DFT results

Q: What does r2SCAN meta-GGA give for hexagonal Hf4AlC3 in P6_3/mmc?
A: The volume per atom is 15 A^3/atom.

Q: What does r2SCAN+D4 give for tetragonal GeTe2 in P4_2/nmc?
A: The volume per atom is 33 A^3/atom.

Q: What does HSEsol give for triclinic Ba12Zn11Zr2SnS28 in P1?
A: The volume per atom is 24 A^3/atom.

Task: estimate the r2SCAN meta-GGA result for tetragonal K2MgI2Br2 in I4/mmm.
Answer: volume per atom 36 A^3/atom

Task: estimate the r2SCAN+rVV10 result for tetragonal NaTa4Ni20Cu4Te4 in P4/mmm.
Answer: volume per atom 15 A^3/atom

Task: estimate the HSE06 hybrid DFT result for orthorhombic ScAsS3 in Pnma.
Answer: volume per atom 24 A^3/atom

Q: What does r2SCAN+rVV10 give for 2H-VSe2 in P63/mmc?
A: The volume per atom is 20 A^3/atom.

Q: What does r2SCAN+rVV10 give for tetragonal CsLiPt8Cd2In13 in P4/nmm?
A: The volume per atom is 22 A^3/atom.

Q: What does HSE06 hybrid DFT give for TaSbO5 in Cc?
A: The volume per atom is 12 A^3/atom.

Task: estimate the HSE06 hybrid DFT result for monoclinic Li6YN3 in C2/m.
Answer: volume per atom 10 A^3/atom

Q: What does r2SCAN+rVV10 give for tetragonal CaIn2AlH4 in I-42m?
A: The volume per atom is 16 A^3/atom.

Q: What does r2SCAN meta-GGA give for ScZrBS2 in P3m1?
A: The volume per atom is 20 A^3/atom.

Task: estimate the r2SCAN meta-GGA result for monoclinic TiTaC in P2_1/m.
Answer: volume per atom 13 A^3/atom

Q: What does r2SCAN+U give for monoclinic CuV2O6 in P2_1/c?
A: The volume per atom is 12 A^3/atom.

Q: What does HSE06 hybrid DFT give for La3IrO6 in R-3c?
A: The volume per atom is 15 A^3/atom.

Task: estimate the r2SCAN+rVV10 result for monoclinic AgIn3Se5 in Cm.
Answer: volume per atom 28 A^3/atom

Q: What does r2SCAN meta-GGA give for triclinic VRu3Ir2 in P1?
A: The volume per atom is 14 A^3/atom.

Task: estimate the r2SCAN meta-GGA result for tetragonal MnRhPdGa in I-4m2.
Answer: volume per atom 14 A^3/atom

Task: estimate the r2SCAN meta-GGA result for Ba4Sr4Y4Al3SiO17N2F in Cm.
Answer: volume per atom 14 A^3/atom

Task: estimate the HSE06 hybrid DFT result for monoclinic CaSnGeO5 in C2/c.
Answer: volume per atom 13 A^3/atom

Task: estimate the r2SCAN meta-GGA result for trigonal Hf9Si8N16 in P-31m.
Answer: volume per atom 12 A^3/atom

Q: What does r2SCAN meta-GGA give for tetragonal VO(AsO4) in P4/n?
A: The volume per atom is 12 A^3/atom.
As measured, VO(AsO4) (P21/c) has a volume of 11.92 Å³/atom (298 K, diffraction).

Task: estimate the r2SCAN meta-GGA result for trigonal Ir2Pt in P-3m1.
Answer: volume per atom 15 A^3/atom

Q: What does r2SCAN+rVV10 give for tetragonal PbS in P4/mnc?
A: The volume per atom is 26 A^3/atom.
Experiment gives PbS (Fm-3m) a volume of 26.06 Å³/atom (250 K, diffraction).